Q: What does PBE give for Mn2HF (space group P-4m2) (remark: doubtful)?
A: The largest on-site spin moment is 2.965 μ_B.

Task: estimate the PBE result for ordered In0.5Ga0.5P0.25Sb0.25As0.5 (space group C2) (+1.5% strain along the [010] axis, no transverse cell relaxation).
Answer: mean distance to the closest neighbouring atom 2.524 angstrom, minimum distance from P to its nearest neighbors 2.419 angstrom and longest P bond length in the first coordination shell 2.603 angstrom

Q: What does PBE give for NiCo2RuSi8 (space group R3m) (+1.5% equibiaxial strain in (0001))?
A: The volume per atom is 13.7 Å³ per atom.

Q: What does PBE+D3(BJ) give for Nb3VSe4Te4 (space group P3m1) (+2% biaxial strain in the (10-10) plane)?
A: The total magnetic moment per atom is 0.07 μB per atom.

Q: What does HSEsol give for a sheet of ordered AsSeBr0.25Cl0.25I0.5 (εxx = +2.25%, other strain components zero, x ∥ shortest lattice vector) (remark: doubtful: the k-points may have missed a band edge, or a crossing of bands)?
A: The E_vac − E_CBM is 4.12 eV.

Task: estimate the PBEsol result for TiRuBi2O6 (space group P4/mmm).
Answer: average DOS within approximately ±0.2 eV of the Fermi level 0.466 states/eV per atom, spin polarization P close to the Fermi level -13.53 % and largest on-site spin moment 0.381 μ_B

Task: estimate the PET-OMAD-S+D3(BJ) (machine-learned potential) result for Mg2HgSeTe2 (space group P3m1) (+1.2% equibiaxial strain in (0001)) (remark: without LO-TO splitting).
Answer: ω_max(Γ) 292 cm^-1

Task: estimate the PBE result for ScLuTe2 (space group R-3m).
Answer: average DOS within approximately ±0.2 eV of the Fermi level 0.663 states/eV per atom and average Fermi velocity 5.517 10⁵ m/s

Task: estimate the PBEsol result for NbSiCSn (space group Cm).
Answer: heat of formation 0.38 eV/atom

Task: estimate the MACE-MPA-0 (machine-learned potential) result for manganese(IV) oxide (space group P4_2nm).
Answer: volume per atom 9.8 Å³ per atom
In experiments on MnO2 (P42/mnm), the volume is 9.21 Å³/atom (diffraction).

Q: What does PBEsol give for MnRu2Al (space group I4/mmm) (-3% biaxial strain in the (001) plane, other dimensions held)?
A: The average DOS within approximately ±0.4 eV of the Fermi level is 0.406 states/eV per atom, the largest on-site spin moment is 2.282 μ_B, the strain energy is 44.95 meV/atom and the mean in-plane stress σ∥ (positive = tensile) is -19.91 GPa.

Q: What does r2SCAN give for W3Ta2CN4 (space group P-6m2) (-1% equibiaxial strain in (11-20))?
A: The volume per atom is 10.5 Å³ per atom.